When the (100) surface of PtNiGe2 (Pmn21) (3.6 Å film) is calculated with optB86b-vdW, the work function is 5.06 eV.

When GeNi5Pt3Si7 (Pm) is calculated with PBE, the density of states within about 0.4 eV of the Fermi level is 0.324 states/eV per atom and the energy of mixing from Ni8GeSi7 and Pt8GeSi7 in the Pm structure is 4.952 meV/atom.

When TaNb2N3 (Amm2) is calculated with r²SCAN, the formation energy is -1.34 eV/atom.

We ran HSEsol on the (11-20) surface of CsKPtCl3Br3 (R3m) (15.0 Å film) and found that its computed smallest direct gap is 2.762 eV.

We ran PBE on vanadium at a substitutional site in Nb (1 out of 32) and found that its substitution energy is 0.21 eV.

We ran MS2 on a neutral As-on-Al antisite (next to 4 As) in Al3PAs2 (I-4m2) (30-atom cell) and found that its computed widest gap near the Fermi level is 1.177 eV and its computed gap between filled and empty levels is 0.435 eV.

We ran MACE-MPA-0 (machine-learned potential) on BNa2O3Rb (Pmmn) and found that its volume is 14.3 Å³/atom. Experiment gives it a volume of 13.81 Å³/atom (diffraction).

We ran PBEsol on neutral As_{Ga} (site 1 of 4) in As3Ga2In (Pm) (simulation box of 24 atoms) and found that its computed gap between filled and empty levels is 0.000 eV.

We ran PBE+D3(BJ) on a (110) film of InSb (about 12 Å thick) and found that its ionization energy is 4.39 eV.

When the (11-20) C2SiZr surface (R3m) (9.9-Å-thick slab) is calculated with LDA (remark: doubtful: it includes the strain energy of another functional's geometry), the surface energy is 1.49 J/m2.

We ran PBE+D4 on Sb_{Te} in In4S2SeTe (P3m1) (at a (0001) biaxial strain of -1.5% (ordered structure's axes), site fraction 1/4) (remark: doubtful: the moment doesn't fit the electron count, so bands are partly filled on this k-mesh) and found that its net spin moment of the cell is 0.560 μB and its largest spin moment on one atom is 0.268 μB.

When Cd substituting for In in Ni3InBi (P-6m2) (1 in 6) is calculated with PET-OMat-S (machine-learned potential), the substitution energy is 0.60 eV.